DFT results

| formula | symmetry | case | method | remark | result | measured |
|---|---|---|---|---|---|---|
| wurtzite ZnTe | P63mc | - | PET-OMAD-S (machine-learned potential) | - | c44 20.22 GPa; isotropic Poisson ratio (VRH) 0.292; polycrystalline longitudinal sound velocity 3.724 km/s; shear sound speed (polycrystalline) 2.018 km/s; θD from elastic constants 220.8 K | ZnTe (F-43m): Poisson's ratio = 0.3 (isotropic average of measured elastic constants), longitudinal speed of sound = 3.8 km/s (298 K), Debye temperature = 225 K (from low-temperature elastic constants, on a single crystal) |
| NbF5 | I4/m | - | PBE+D3(BJ) | without LO-TO splitting | top zone-centre optical mode 679 cm⁻¹ | - |
| Ge3C | P63mc | +2.25% biaxial (0001) strain at constant perpendicular cell length | GGA-PBE | - | average nearest-neighbor distance 2.167 Å; shortest C–X distance (X in the first shell) 2.018 Å; longest C bond length in the first coordination shell 2.238 Å | - |
| EuCo4C | P6/mmm | - | PBE+U | - | lattice parameter a 5.141 Å; c lattice constant 6.598 Å | - |